| crystal | symmetry | system | experimental value | functional | remark | result |
|---|---|---|---|---|---|---|
| rhombohedral C(101̄1) slab | R3̄, #148 | 13.4 Å film, hydrogen-capped | - | r2SCAN+D3(BJ)-ATM | - | ionization energy 3.93 eV |
| IrO2 | P42/mnm | (100) surface, 6.7 Å film | - | PBE | - | surface energy 2.02 J/m2 |
| NiCo2SiGe | P-6m2 | (11-20) surface, 7.6 Å film | - | PBE | - | density of states within about 0.2 eV of the Fermi level 1.095 states/eV per atom |
| monoclinic W₂Mo₃S₃Se₇ | Cm, #8 | isolated sheet, 2 layers | - | r2SCAN+D3(BJ) | doubtful | ionization energy 5.45 eV |
| monoclinic TaW₂ZrSeS₇ | Pm, #6 | - | - | PBE+D3(BJ) | - | energy of formation -1.02 eV/atom |
| monoclinic Li₂H₂SeO₅ | P2₁, #4 | - | a = 5.58, b = 5.028, c = 8.452 Å (diffraction, on the paper's own axes), density = 2.56 g/cm³ (monoclinic) | PBEsol | - | lattice constant a 5.625 Å; lattice constant b 4.943 Å; lattice constant c 8.449 Å; density 2.584 g/cm³; mean distance to the nearest neighbour 1.515 Å; β of the conventional cell 107.0 ° |
| CSi3 | Pm | Al substituting for Si (site 9 of 9), 1 in 18 | - | PBEsol | - | lattice constant a 6.153 Å; lattice constant b 3.331 Å; lattice constant c 8.705 Å; mean distance from the doped site to its 3 nearest neighbours 2.073 Å; change in volume per atom 1.323 % |
| trigonal TiTaNb₂N₄ | P3m1, #156 | neutral titanium-site vacancy, under +1.5% of biaxial strain in the (0001) plane, 32-atom cell, from the pure elements | - | PBEsol | - | defect formation energy 3.25 eV |
| HfTiN2 | C2/m | - | - | PBE | - | density of states within about 0.2 eV of the Fermi level 0.384 states/eV per atom |
| orthorhombic Li₃AgPd₂H₄ | Amm2, #38 | - | - | PBE | doubtful: it relaxed to a cell whose proportions differ from the given one's by over 8% | energy of formation -0.31 eV/atom |
| Ca4Zr4S7O5 | P1 | - | - | SevenNet-l3i5 (machine-learned potential) | - | volume 19.7 Å³/atom |
| monoclinic PdSeO₄ | C2/c, #15 | silver substituting for palladium, 25% Ag | - | PBEsol | - | calculated widest gap near the Fermi level 1.063 eV; calculated gap between filled and empty levels 0.150 eV |
| In2AlP2Sb | I4mm | neutral Sb-on-P antisite (next to 5 In), 30-atom cell | - | PBE | - | density of states within about 0.4 eV of the Fermi level 0.308 states/eV per atom |
| monoclinic CsRbB₂C₁₄ | Cm, #8 | neutral interstitial boron, 36-atom cell | - | PW91 | - | net spin moment of the cell 1 μB; largest spin moment on one atom 0.159 μB |
| δ-Pd₂Al₃(0001) slab | - | 5.2 Å film | - | PBE | - | surface energy 1.35 J/m2 |
| Ga2PAs | Pmc21 | - | GaP0.5As0.5 (alloy, F-43m): smallest direct gap = 2.04 eV (polycrystal, 1e+17 carriers per cm³, 300 K, electroreflectance) | HSE06@PBE | - | calculated smallest direct gap 1.627 eV |
| wurtzite ZnSe(101̄0) slab | - | 13.8 Å film | ZnSe (cubic, F-43m): electron affinity = 4.09 eV | PBE | - | electron affinity 3.93 eV |
| hexagonal CuO(101̄0) slab | P6₃mc, #186 | 5.4 Å film | - | LDA | - | mean distance to the nearest neighbour 1.804 Å; distance between the film's outermost nuclei 3.695 Å; shortest distance between two atoms 1.801 Å |
| tetragonal rutile VO₂ | - | bismuth substituting for vanadium, under +2.4% of biaxial strain in the (001) plane, 12.5% Bi | - | PBE | - | lattice constant a 4.696 Å; lattice constant c 2.954 Å; mean distance from the doped site to its 6 nearest neighbours 2.267 Å; change in volume per atom 5.340 % |
| tetragonal InGaAl₂N₄ | P4̄2m, #111 | neutral nitrogen on the aluminum site, 32-atom cell | - | PBE | - | mean outward shift of the defect site's first shell of neighbours 0.106 Å; largest shift of a host atom 0.378 Å |
| CdHgZnTe3 | Imm2 | (100) surface, 6.7 Å film | - | HSE06@PBE | - | ionization energy 5.46 eV |
| orthorhombic Mg₃SSeTe | Imm2, #44 | arsenic substituting for sulfur, 1 in 5 | - | r2SCAN | - | net spin moment of the cell 0.996 μB; largest spin moment on one atom 0.338 μB |
| cubic RuRhAgAl | F4̄3m, #216 | neutral ruthenium-site vacancy, 32-atom cell | - | PBE | - | density of states within about 0.4 eV of the Fermi level 1.043 states/eV per atom |
| GaAl3N4 | Cm | (010) surface, 4.7 Å film | GaAl3N4 (alloy, P63mc): band gap = 5.2 eV (film, doped, 295 K, photoluminescence) | HSE06@PBE | - | calculated band gap 3.05 eV |
| R8 Ge | R-3 | (11-20) surface, 12.5 Å film, hydrogen-capped | - | MACE-MPA-0 (machine-learned potential) | - | surface energy relative to the bulk and H2 molecules 0.257 J/m² |
| monoclinic GaAlSe₃(010) slab | Cm, #8 | 3.8 Å film | - | PBEsol | - | ionization energy 5.19 eV |
| monoclinic Bi₂Sb₂STeSe₄ | Cm, #8 | - | - | rVV10 | doubtful: it includes the strain energy of another functional's geometry | energy of mixing from Bi2Sb2STe5 and Bi2Sb2SSe5 in the C2/m structure 1.646 meV/atom |
| MgZnCl4 | C2/m | Bi substituting for Mg, under +1.6% of biaxial strain in the (100) plane ({0001} on the underlying hexagonal axes), 1 in 6 | - | vdW-DF-C09 | doubtful: it includes the strain energy of another functional's geometry | substitution energy 5.05 eV |
| trigonal In₂GaP₂Bi | P3m1, #156 | silicon substituting for bismuth, 1 in 4 | - | PBEsol | doubtful | substitution energy -0.06 eV |
| tetragonal K₄Na₂MnCl₈ | I4/mmm, #139 | - | - | PBEsol | doubtful | hole mass (harmonic mean over directions) 7.710 m_e |
| tetragonal AgCuIn₄ | I422, #97 | - | - | AM05 | doubtful: it includes the strain energy of another functional's geometry | energy of formation 0.01 eV/atom |
| monoclinic Sc₅Al₃N₈ | C2/m, #12 | neutral scandium-site vacancy (site 2 of 3), 32-atom cell | - | r2SCAN | - | mean outward shift of the defect site's first shell of neighbours 0.122 Å; largest shift of a host atom 0.148 Å |